In4 S1 Se2 Te1 [P2/m] was studied in SG4 (remark: doubtful: it includes the strain energy of another functional's geometry), where its energy of formation equals -0.38 eV/atom. Within BEEF-vdW, Ag1 Mo1 Zr6 [C2/m] (remark: doubtful: it includes the strain energy of another functional's geometry) is found to have an energy of formation of 0.00 eV/atom. La1 O5 Si1 Y1 [Pc] was studied in r²SCAN+rVV10, where its energy of formation equals -3.66 eV/atom. HfGeO4 [I41/amd] was studied in r²SCAN+D3(BJ)-ATM, where its energy of formation equals -2.84 eV/atom. As7 Ga2 In5 [R3m] was studied in DFT-PBEsol, where its energy of formation equals -0.20 eV/atom. Hf2 S2 Sn1 Te6 Ti1 [P2/m] was studied in SevenNet-l3i5 (machine-learned potential) (remark: doubtful: it includes the strain energy of another functional's geometry), where its energy of formation equals -0.75 eV/atom. Within DFT-r2SCAN, B8 Cr3 Mn2 W1 [C2] (remark: doubtful: it includes the strain energy of another functional's geometry) is found to have an energy of formation of -0.29 eV/atom. Within DFT (LDA), Hf1 Ni2 Si2 Ti1 [R3m] (remark: doubtful: it includes the strain energy of another functional's geometry) is found to have an energy of formation of -0.84 eV/atom. ZnVO3 [P-1] was studied in r²SCAN+rVV10 (remark: doubtful: it includes the strain energy of another functional's geometry), where its energy of formation equals -2.14 eV/atom. Within DFT-r2SCAN, Co2 Hf3 Ni1 Si3 [P3m1] is found to have an energy of formation of -0.41 eV/atom. Within r²SCAN+D4, Ga6 In2 S1 Se7 [Cm] is found to have an energy of formation of -0.68 eV/atom. Within DFT-r2SCAN, Cd1 Mg1 S1 Se1 [Pmn2_1] is found to have an energy of formation of -1.19 eV/atom. In experiments on Bi2WO6 (Pca21), the formation enthalpy is -1.659 eV/atom (oxide-melt solution calorimetry). bismuth tungstate (Bi2WO6) [C2/m] was studied in DFT-PBEsol, where its energy of formation equals -1.78 eV/atom. Within DFT-HSE06, Pt3 Ta4 Ti1 [Cmmm] (remark: doubtful: it includes the strain energy of another functional's geometry) is found to have an energy of formation of -0.59 eV/atom. Within optB88-vdW, Al4 Cu3 Ti7 [P4mm] (remark: doubtful: it includes the strain energy of another functional's geometry) is found to have an energy of formation of -0.28 eV/atom. Within SOGGA, Au8 Cd1 In1 Sb6 [Immm] (remark: doubtful: it includes the strain energy of another functional's geometry) is found to have an energy of formation of -0.02 eV/atom. tau4-FeAl3Si2 [Pbcn] was studied in DFT-HSE06 (remark: doubtful: it includes the strain energy of another functional's geometry), where its energy of formation equals -0.05 eV/atom. Ba4Ag2O [P21/m] was studied in SevenNet-0 (machine-learned potential), where its energy of formation equals -0.93 eV/atom. ordered In0.5Ga0.5Sb [Pmc2_1] was studied in DFT-r2SCAN, where its energy of formation equals -0.21 eV/atom. Within DFT-r2SCAN, In1 Pd2 Tm2 [P4/mbm] is found to have an energy of formation of -0.89 eV/atom. Within MACE-MPA-0+D3(BJ) (machine-learned potential), CuAg3Hg2Si2Se4Te4 [C2] is found to have an energy of formation of -0.13 eV/atom. Within DFT-HSE06, Ge1 O7 Si1 Y2 [P4_3] is found to have an energy of formation of -3.05 eV/atom. Within WC, Nb4 Ta3 [I4/mmm] (remark: doubtful: it includes the strain energy of another functional's geometry) is found to have an energy of formation of 0.00 eV/atom. Ag3 Al8 Cu2 Ni1 [Pm] was studied in DFT-r2SCAN (remark: doubtful: it includes the strain energy of another functional's geometry), where its energy of formation equals -0.09 eV/atom. Ir4 Ru5 [I4/mmm] was studied in DFT-HSE06 (remark: doubtful: it includes the strain energy of another functional's geometry), where its energy of formation equals 0.00 eV/atom. Al1 As2 In2 N1 [P3m1] was studied in DFT-HSE06 (remark: doubtful: it includes the strain energy of another functional's geometry), where its energy of formation equals -0.12 eV/atom. Within DFT-r2SCAN, CuZnO2 [P3m1] is found to have an energy of formation of -1.06 eV/atom. Within DFT-HSE06, Bi2 Na1 O6 Sc1 [R3] (remark: doubtful: it includes the strain energy of another functional's geometry) is found to have an energy of formation of -1.77 eV/atom. Hf1 O4 Zn2 [Pbam] was studied in DFT (LDA) (remark: doubtful: it includes the strain energy of another functional's geometry), where its energy of formation equals -2.53 eV/atom. Al1 Be2 Ga1 N6 Si2 [P1] was studied in mBEEF, where its energy of formation equals -1.26 eV/atom. Ba1 Ge2 Ni1 Ru1 [I-4m2] was studied in DFT-HSE06 (remark: doubtful: it includes the strain energy of another functional's geometry), where its energy of formation equals -0.53 eV/atom. Within DFT-r2SCAN, Sn1 Y6 Zn5 [Immm] is found to have an energy of formation of -0.47 eV/atom.